Calculated properties

Q: What does DFT (r2SCAN) give for CdPb$_4$S$_4$Se (space group #160)?
A: The ΔH$_f$ is -0.67 eV per atom.

Task: estimate the hybrid DFT (HSE06) result for SnPbAs$_2$ (space group #160) (on the lattice of SnSbAs2).
Answer: density of states within about 0.2 eV of the Fermi energy 0.414 states/eV per atom and mean Fermi speed 7.516 10⁵ m/s

Task: estimate the DFT (r2SCAN) result for CsRb3S2 (space group P-4m2).
Answer: min. optical phonon freq. at Γ (imag. as negative) 45.14 cm^-1

Q: What does PET-OMat-S (machine-learned potential) give for La$_3$NdTe$_4$Cl$_4$ (space group #2)?
A: The volume per atom is 28.5 A^3/atom.

Q: What does DFT (r2SCAN) give for TiRu$_2$MoN$_4$ (space group #164) (at 3 GPa)?
A: The change in cell volume is -0.995 %.

Q: What does SevenNet-l3i5 (machine-learned potential) give for Mg2GaAl3O8 (space group R3m) (+1.2% biaxial strain in the (10-10) plane)?
A: The strain energy is 2.995 meV per atom and the average of the two in-plane principal stresses (tension taken as positive) is 3.975 GPa.

Q: What does r2SCANh give for ErAlB$_2$O$_6$ (space group #148)?
A: The largest local spin magnetic moment μ$_{spin}$ is 2.931 μ_B.

Q: What does GAM give for In$_4$GaSb$_2$As$_3$ (space group #8) (-1% biaxial strain in the (100) plane)?
A: The strain energy is 1.831 meV per atom and the average of the two in-plane principal stresses (tension taken as positive) is -0.851 GPa.

Q: What does PET-OMat-S (machine-learned potential) give for Y$_2$Ru$_3$Au (space group #166)?
A: The min. optical phonon freq. at Γ (imag. as negative) is 70.38 cm^-1.

Task: estimate the EV93 result for C$_{16}$H$_8$N$_2$ (space group #2) (at 2 GPa).
Answer: theoretical bandgap energy 1.42 eV

Task: estimate the DFT (PBEsol) result for Pd9Ni2Au (space group P4/mmm).
Answer: magnetic moment per atom 0.28 μ_B/atom

Task: estimate the optB86b-vdW result for Hf2Rh (space group I4/mmm).
Answer: theoretical bandgap energy 0.00 eV
Experimentally, Hf2Rh (Ti2Ni type, Fd-3m) has a band gap of 0 eV (a metal, no gap).

Task: estimate the hybrid DFT (HSE06) result for MgSr (space group Pm-3m).
Answer: stiffness matrix element C44 19.03 GPa, longitudinal sound velocity v$_l$ (polycrystalline) 3.737 km/s, polycrystalline transverse sound velocity 2.135 km/s and θ$_D$ from the mean sound velocity 211.1 K

Q: What does RS-DDH give for Ag2 Br4 K1 Rb5 (space group C2/m)?
A: The theoretical bandgap energy is 3.30 eV.

Q: What does DD-r2SCANH give for Pb$_2$HgS$_2$I$_2$ (space group #12)?
A: The theoretical minimum direct energy gap is 3.095 eV.

Task: estimate the TASK result for Na$_2$Pt$_3$O$_4$ (space group #71).
Answer: electron effective mass m* 1.74 m_0

Q: What does rVV10 give for NbS$_2$H (space group #160)?
A: The harmonic average of the effective mass of holes over crystal directions is 1.072 m_0, the modulus of rigidity (Hill average) is 33.85 GPa, the Young's modulus (Voigt–Reuss–Hill average) is 85.10 GPa, the stiffness matrix element C11 is 215.2 GPa and the stiffness matrix element C12 is 69.90 GPa.

Task: estimate the MACE-MPA-0 (machine-learned potential) result for Fe6SnGe (space group P4/mmm).
Answer: modulus of rigidity (Hill average) 57.35 GPa, Young's modulus (Voigt–Reuss–Hill average) 152.8 GPa, stiffness matrix element C11 192.4 GPa, stiffness matrix element C12 129.5 GPa, stiffness matrix element C13 138.5 GPa and stiffness matrix element C33 173.5 GPa

Q: What does DFT (r2SCAN) give for WRu$_3$NiSi$_5$ (space group #99)?
A: The volume per atom is 12.4 A^3/atom.

Q: What does HSE06+D3 give for TiSnPtS6 (space group R3)?
A: The lattice constant a is 6.094 Å, the c-axis lattice parameter is 17.67 Å, the mass density is 4.857 g cm⁻³, the nearest-neighbor distance averaged over all atoms is 2.404 Å, the minimum first-shell distance around Sn is 2.534 Å and the maximum distance from Sn to its first-shell neighbors is 2.546 Å.

Task: estimate the r2SCAN+D3(BJ) result for C8H18N2O4 (space group C2/m) (at 2 GPa).
Answer: maximum distance from H to its first-shell neighbors 1.091 Å and change in cell volume -9.420 %

Q: What does rSCAN give for In$_2$O$_6$BrCl (space group #160) (remark: doubtful: it includes the strain energy of another functional's geometry)?
A: The ΔH$_f$ is -0.21 eV per atom.

Task: estimate the DFT (PBEsol) result for tetragonal CaWO$_4$.
Answer: electron effective mass m* 3.30 m_0

Task: estimate the DSH+SOC result for C$_4$H$_4$Cl$_2$HgN$_2$O (space group #14) (at 3 GPa).
Answer: theoretical minimum direct energy gap 5.597 eV

Task: estimate the AM05 result for AlB2-type CrB2 (space group P6/mmm) (+1% biaxial strain in the (0001) plane).
Answer: density of states within about 0.2 eV of the Fermi energy 0.833 states/eV per atom, mean Fermi speed 2.830 10⁵ m/s, degree of spin polarisation around E$_F$ 28.70 %, largest local spin magnetic moment μ$_{spin}$ 0.223 μ_B, strain energy 2.544 meV per atom and average of the two in-plane principal stresses (tension taken as positive) 5.951 GPa
Experiment gives unstrained CrB2 (hexagonal C32 (AlB2-type), P6/mmm) an ordered moment of 0.5 μB (single crystal, for Cr, neutron scattering).

Task: estimate the MACE-MPA-0 (machine-learned potential) result for PdCuSn (space group #129).
Answer: stiffness matrix element C44 11.75 GPa, ν (Hill average) 0.415, longitudinal sound velocity v$_l$ (polycrystalline) 3.603 km/s, polycrystalline transverse sound velocity 1.372 km/s and θ$_D$ from the mean sound velocity 179.6 K

Q: What does DFT (r2SCAN) give for CaRhN (space group P42/mmc)?
A: The lattice constant a is 3.733 Å, the c-axis lattice parameter is 7.000 Å, the mass density is 5.344 g cm⁻³ and the nearest-neighbor distance averaged over all atoms is 2.097 Å.

Q: What does r2SCAN+D3(BJ) give for C20H10N2 (space group P-1)?
A: The harmonic average of the effective mass of holes over crystal directions is 2.988 m_0.

Task: estimate the DFT (r2SCAN) result for Co$_3$PdNi$_4$ (space group #12) (+1% biaxial strain in the (100) plane).
Answer: density of states within about 0.2 eV of the Fermi energy 0.910 states/eV per atom, degree of spin polarisation around E$_F$ -71.41 % and largest local spin magnetic moment μ$_{spin}$ 1.958 μ_B

Q: What does r2SCAN+D3(BJ) give for Pt5S8Se2 (space group P-3m1) (at 1 GPa)?
A: The volume per atom is 18.4 A^3/atom.

Q: What does MACE-MPA-0 (machine-learned potential) give for Hf$_4$TiBN$_4$ (space group #87)?
A: The min. optical phonon freq. at Γ (imag. as negative) is 112.6 cm^-1.

Q: What does DFT (PBEsol) give for CdAc2O4 (space group I4/mmm) (on the lattice of MgAc2O4)?
A: The stiffness matrix element C33 is 351.6 GPa, the stiffness matrix element C44 is 46.84 GPa, the ν (Hill average) is 0.367, the longitudinal sound velocity v$_l$ (polycrystalline) is 5.443 km/s, the polycrystalline transverse sound velocity is 2.498 km/s and the θ$_D$ from the mean sound velocity is 344.6 K.